{"compound": "cubic Al1 Ru7", "space_group": "Fm3̄m, no. 225", "method": "OFR2", "volume [Å³/atom]": 13.5}
{"compound": "tetragonal Ge1 Rh2 Si1 Sr1", "space_group": "P4/nmm, no. 129", "method": "PET-MAD-S 1.6 (machine-learned potential)", "volume [Å³/atom]": 18.0}
{"compound": "ThCr2Si2-type BaPd₂As₂", "system": "P = 3 GPa", "method": "optPBE-vdW", "volume [Å³/atom]": 21.2}
{"compound": "rhombohedral Cr1 F6 Tl1", "space_group": "R3̄, no. 148", "system": "under biaxial strain of -0.75% in the (0001) plane", "method": "r²SCAN+rVV10", "volume [Å³/atom]": 12.8}
{"compound": "rhombohedral S2 Se1 Y4", "space_group": "R3̄m, no. 166", "method": "HSE06 hybrid DFT", "volume [Å³/atom]": 24.0}
{"compound": "monoclinic Nb2 Ni7", "space_group": "C2/m, no. 12", "method": "MACE-MPA-0 (machine-learned potential)", "volume [Å³/atom]": 12.4}
{"compound": "monoclinic C₆H₂Cl₂O₄", "space_group": "P2₁/c, no. 14", "system": "P = 6 GPa", "method": "rVV10", "volume [Å³/atom]": 10.2, "observed": "C6H2Cl2O4 (P21/c) at ambient pressure: volume = 12.31 Å³/atom (100 K, diffraction)"}
{"compound": "trigonal Hf1 S1 Se5 Sn2", "space_group": "P3m1, no. 156", "method": "PET-OMat-S+D3(BJ) (machine-learned potential)", "volume [Å³/atom]": 24.9}
{"compound": "trigonal Ba1 Ge2", "space_group": "P3̄m1, no. 164", "method": "PET-OMAD-S (machine-learned potential)", "volume [Å³/atom]": 26.9, "observed": "Ba1 Ge2 (I41/amd): volume = 27.76 Å³/atom (diffraction)"}
{"compound": "tetragonal Mo3 Ta4", "space_group": "I4/mmm, no. 139", "system": "under uniaxial strain of -1% in the [100] direction", "method": "revTPSS", "volume [Å³/atom]": 16.6}
{"compound": "SrScIr2Ga2", "space_group": "P-3m1", "method": "vdW-DF2", "volume [Å³/atom]": 22.0}
{"compound": "monoclinic Se3 Zr1", "space_group": "P2₁/m, no. 11", "system": "under uniaxial strain of -0.8% in the [001] direction", "method": "rev-vdW-DF2", "volume [Å³/atom]": 23.7, "observed": "unstrained Se3 Zr1 (P21/m): volume = 23.89 Å³/atom (diffraction)"}
{"compound": "cubic La2 S7 Zr2", "space_group": "Fd3̄m, no. 227", "method": "DFT (PBEsol)", "volume [Å³/atom]": 24.1}
{"compound": "tetragonal Al2 Ta1 Zn1", "space_group": "P4/mmm, no. 123", "method": "DFT (PBEsol)", "volume [Å³/atom]": 15.2}
{"compound": "Sr2CaGa2P4", "space_group": "P1", "system": "+1% uniaxial strain along [100]", "method": "r2SCAN meta-GGA", "volume [Å³/atom]": 24.2}
{"compound": "Rb2PdSSe", "space_group": "Imm2", "method": "r2SCAN meta-GGA", "volume [Å³/atom]": 28.1}